With r²SCAN+U, we obtain for wolframite-type manganese molybdate a volume per atom of 11.4 Å^3/atom. Experimentally, MnMoO4 (C2/m) has a volume of 14.23 Å³/atom (diffraction).

Calculations on Ti2Ga3 intermetallic [P4/m] with PBE yield a magnetic moment per atom of 0.00 Bohr magnetons per atom.

With r²SCAN+rVV10, we obtain for ordered TlBr0.5Cl0.5 [Pmn2_1] a mass density of 6.99 g/cm3, a decomposition energy ΔEd (compound minus competing phases) of 17 meV atom⁻¹ and a cohesive energy per atom of 2.94 eV atom⁻¹.

Calculations on AgEuSeF [P4/nmm] with r²SCAN yield a magnetic moment per atom of 1.75 Bohr magnetons per atom.

Calculations on BaCdAsF [P4/nmm] with HSE06 yield a magnetic moment per atom of 0.00 Bohr magnetons per atom.

With PBEsol's bands and phonons, by Fröhlich's formula, we obtain for sodium telluride [Fm-3m] a Fröhlich polaron coupling constant (electron or hole, whichever is larger) of 3.2.

Calculations on molybdenum rhenium selenide (MoRe2Se4) [P-1] with r²SCAN yield a volume per atom of 21.7 Å^3/atom.

With r²SCAN+rVV10, we obtain for sodium chromium chloride (NaCrCl3) [Pnma] an E_f of -1.71 eV atom⁻¹.

Calculations on Hf6CuGa2 intermetallic [P-62m] with r²SCAN yield a magnetic moment per atom of 0.00 Bohr magnetons per atom.

With HSE06, we obtain for thallium titanium selenide (Tl4TiSe4) [P2_1/c] a calculated direct gap Eg^dir of 2.66 eV.

Calculations on barium cadmium antimonide (BaCd2Sb2) [I4/mmm] with HSEsol yield a magnetic moment per atom of 0.00 Bohr magnetons per atom.

With r²SCAN, we obtain for BaRh2Si2 [I4/mmm] a compression modulus of 77 GPa.